Calculated properties

crystal  space group  case  method  remark  calculated smallest direct gap [eV]  experiment
cubic ZnS  -  biaxially strained by +2.4% in the (001) plane  GW (G₀W₀@PBE)  -  3.203  unstrained ZnS (zincblende, F-43m): band gap 3.7 eV (300 K)
AlBN2  P3m1, No. 156  -  AM05  -  5.146  -
AlScN2  P-4m2, No. 115  -  GW (G₀W₀@PBE)  -  4.205  -
CuAu-ordered Ga2PAs  P-4m2, No. 115  -  DFT-LDA  -  0.903  GaP0.5As0.5 (alloy, F-43m): smallest direct gap 2.04 eV (polycrystal, 1e+17 carriers per cm³, 300 K, electroreflectance)
LiNCO  R3m, No. 160  -  HSE06@PBE  -  6.428  -
zinc-blende BeSe  F-43m, No. 216  at a pressure of 4 GPa  HSE06+D3(BJ)  -  5.915  BeSe (zincblende, F-43m) at ambient pressure: smallest direct gap 5.5 eV (direct gap at zone centre)
CuLiO2  C2/m, No. 12  -  LDA (VWN)  -  0.656  -
CdZnSe2  P-4m2  -3% uniaxial strain along [001], other dimensions held  WC  -  0.800  unstrained CdZnSe2 (alloy, F-43m): band gap 2.1 eV (experimental value quoted from Adachi's 2009 compilation)
CsSrCl3  Pm-3m  on the lattice of CsCdCl3  HSE06@PBE  -  7.068  -
α-GeTe  R3m  -  DFT (PBE)  -  0.765  -
Cs2TeI6  Fm-3m, No. 225  -  DFT (PBE)  -  1.695  -
YAlN2  P3m1  +2% biaxial strain in the (0001) plane  HSE06@PBE  -  3.185  -
zinc-blende GaP  -  -  DFT (PBEsol)  -  1.798  smallest direct gap 2.8 eV
cubic SnTe  -  -  r²SCAN+SOC  doubtful: the gap is so narrow that the bands may be crossed or inverted  0.082  band gap 0.18 eV (NaCl type, at L)
GaBP2  P3m1, No. 156  biaxially strained by +3.6% in the (0001) plane  GW (G₀W₀@LDA)  -  1.388  -
CaCN2  R-3m, No. 166  biaxially strained by -0.8% in the (0001) plane  HSE06@PBE  -  5.663  -